{"compound": "Ba3Cr2TeO9", "space_group": "P6_3mc, no. 186", "method": "PBE+U", "average volume per atom [Å3/atom]": 14.0}
{"compound": "B1 ScN", "method": "r2SCAN", "average volume per atom [Å3/atom]": 11.5, "lab value": "volume 11.39 Å³/atom (diffraction)"}
{"compound": "rock-salt NbC", "space_group": "Fm-3m", "system": "+0.8% biaxial strain in the (001) plane", "method": "PBEsol", "remark": "without LO-TO splitting", "highest-frequency Γ mode without LO–TO splitting [1/cm]": 552, "lab value": "unstrained NbC (Fm-3m): zone-centre TO phonon 17 THz, or 567 cm⁻¹ (zone-centre optical mode, TO and LO not distinguished)"}
{"compound": "LiGaSn2O6", "space_group": "R3", "method": "PBE", "density [g/cm³]": 5.970, "avg. NN distance r_NN [Å]": 2.029, "lattice constant a [Å]": 5.306, "unit-cell edge length c [Å]": 14.03, "⟨d_NN⟩ (Li site, 3-fold coordination) [Å]": 2.060}
{"compound": "KCo2Hg9", "space_group": "P6/mmm, no. 191", "method": "PBEsol", "remark": "doubtful: it includes the strain energy of another functional's geometry", "ΔH_f [eV atom⁻¹]": 0.25}
{"compound": "Ga2ScAlO6", "space_group": "P4/mmm, no. 123", "method": "MACE-MPA-0 (machine-learned potential)", "min. optical phonon freq. at Γ (imag. as negative) [1/cm]": -291.0}
{"compound": "CuP2SbSe6", "space_group": "C2", "method": "PBEsol+D3", "calculated band gap [eV]": 0.81}
{"compound": "NbP", "space_group": "I4_1md, no. 109", "system": "ε_biax = -0.5% in the (001) plane", "method": "r2SCAN", "average volume per atom [Å3/atom]": 15.9}